| compound | space group | system | functional | remark | electron effective mass [electron masses] | expt. |
|---|---|---|---|---|---|---|
| SbAsF6 | Pm | +3.6% shear strain between [100] and [010] | PBE+D3(BJ) | - | 1.60 | - |
| ScNiSb | F-43m | on the lattice of ScPtSb | DFT (LDA) | doubtful: the gap is so narrow that the bands may be inverted | 0.91 | - |
| LuTaO4 | P-4m2 | - | DFT-r2SCAN | doubtful | 0.71 | - |
| ordered Ge1.5Si1.5N4 | P-6 | - | DFT-r2SCAN | - | 0.36 | - |
| NaBiTiSnO6 | R3 | -2% uniaxial strain along [11-20] | DFT-PBEsol | - | 0.75 | - |
| ordered Hf0.75Ti0.25O2 | P4/mmm | at 20 GPa | DFT-PBE | doubtful | 1.44 | - |
| CdSnF4 | R-3m | - | DFT (LDA) | - | 0.53 | - |
| CaMg2Bi2 | P-3m1 | - | DFT-PBE | - | 0.03 | - |
| ordered Cd0.5Zn0.5S | Ima2 | -4.5% biaxial strain in the (100) plane, other dimensions held | DFT-PBE | - | 0.16 | - |
| MgPb2TeO6 | Fm-3m | - | DFT-r2SCAN | - | 0.49 | - |
| orthorhombic SiS2 | Ibam | at 4 GPa | revPBE+D3(BJ) | - | 0.62 | - |
| ordered Ca0.5Sr0.5TiO3 | P4/mmm | - | GLLB-SC | - | 0.74 | - |
| NaAg2PS4 | P-42_1m | - | DFT-r2SCAN | doubtful | 0.29 | - |
| K2PtC2 | P-3m1 | +2% biaxial strain in the (0001) plane, other dimensions held | DFT-PBE | - | 0.26 | - |
| ordered Hf0.5Zr0.5O2 | Pmmn | +2.4% biaxial strain in the (001) plane, other dimensions held | DFT-PBE | - | 0.92 | - |
| KBC7 | Amm2 | - | DFT-PBEsol | doubtful | 0.10 | - |
| ordered Ba0.5Sr0.5TiO3 | I4mm | +1.8% shear strain between [100] and [001] | DFT-PBEsol | doubtful: the cells may differ in a second way, such as a distortion that only some of them made, so their differences needn't come from the stated change | 0.64 | - |
| cubic BaCl2 | Fm-3m | +1.5% uniaxial strain along [001] | DFT (LDA) | doubtful | 0.84 | - |
| YLuAl2O6 | P-3m1 | - | DFT-PBE | - | 0.38 | - |
| Ge2SSe | Pmn21 | +1.5% biaxial strain in the (010) plane | rev-vdW-DF2 | doubtful | 0.27 | - |
| Ca2SbTaO6 | I4/m | - | DFT (LDA) | - | 0.57 | - |
| Cs2HfS3 | P2_1/m | -1.5% uniaxial strain along [001] | DFT-PBEsol | - | 0.70 | - |
| cubic SrTiO3 | - | at 6 GPa | DFT-PBEsol | - | 0.52 | SrTiO3 (Pm-3m): electron mass = 1.8 mₑ (roughly, a density-of-states mass, at light doping, below 9 K, from the electronic specific heat, on Nb-doped single crystals) |
| Ga4B3P7 | Cm | +3% uniaxial strain along [001], other dimensions held | GLLB-SC | - | 0.33 | - |